First-principles data

Within PBEsol, rock-salt GeSe in Fm-3m is found to have a heat of formation of -0.24 eV atom⁻¹. In the lab, GeSe (Pnma) shows a formation enthalpy of -50.3 kJ/mol (298.15 K, fluorine combustion calorimetry).
B2 PdMn in Pm-3m was studied in PBE (remark: not the ground state), where its mean atomic volume equals 15.2 A^3/atom. When it is measured, the volume is 15.63 Å³/atom (diffraction).
Ge2SSe3 in C2 (+1.6% uniaxial strain along [001]) was studied in PBE, where its E_strain equals 0.466 meV per atom and its σ_uniaxial (tensile > 0) equals 0.328 GPa.
α-CdSO4 in Pmn2_1 (biaxially strained by +2% in the (100) plane) was studied in PBE, where its calculated bandgap energy equals 3.03 eV.
Within PET-OMat-S (machine-learned potential), In5AlAs6 in Cm (+1.5% strain applied along the [100] axis) is found to have a mean atomic volume of 28.8 A^3/atom.
HfZrTiN3 in Imm2 was studied in PET-OMat-S (machine-learned potential), where its heat of formation equals -1.78 eV atom⁻¹.
Within PBEsol, BaSr2Ti3O9 in P-3m1 is found to have a lattice parameter along the a axis of 5.543 angstrom, a cell parameter along the c axis of 6.782 angstrom, a density of 5.522 g/cm³ and a ⟨d_NN⟩ of 2.116 angstrom.
OsIrSe4 in P2/m (2 GPa) was studied in optB88-vdW, where its near-Fermi-level density of states (DOS, window half-width ≈ 0.2 eV) equals 0.968 states/eV per atom.
CaGa4O7 in C2/c (biaxially strained by -1% in the (001) plane) was studied in HSE06@PBE, where its calculated E_g^dir equals 4.252 eV.
Within LAK, ordered Si0.5Ge0.5 in R-3m (biaxially strained by +0.75% in the (0001) plane) is found to have a conduction-band effective mass of 0.29 m_e.
TaO2F in P4/mmm was studied in PBE, where its mean atomic volume equals 15.5 A^3/atom.
Ta5TiC2N4 in Cm was studied in PET-OMat-S (machine-learned potential) (remark: without LO-TO splitting), where its maximum zone-center phonon frequency (no LO-TO splitting) equals 759 cm⁻¹.